DFT (PBEsol) predicts that BaSrTi2O6 in Amm2 has a calculated lowest direct bandgap of 2.151 eV. When BaSrTi2O6 (alloy, Pm-3m) is measured, the smallest direct gap is 3.96 eV (film, optical transmittance).
PBE+U gives VAlO3 in R32 (remark: doubtful: the run may have ended in a false, metastable or unconverged electronic or spin state) a DOS within ~0.2 eV of EF of 0.566 states/eV per atom, a spin polarisation in the vicinity of the Fermi level of 100 % and a largest atomic spin magnetic moment of 1.964 μB.
DFT (PBEsol) predicts that Nb3Zr in Cmmm, no. 65 (-2.4% biaxial strain in the (001) plane) has a first-shell Zr bond distance (max.) of 3.464 Å and a strain perpendicular to the (001) plane of 3.533 %.
revPBE+D3(BJ) gives Al3InN2As2 in P3m1 (P3m1 order with 33% unlike pairs) a DOS within ~0.4 eV of EF of 0.094 states/eV per atom.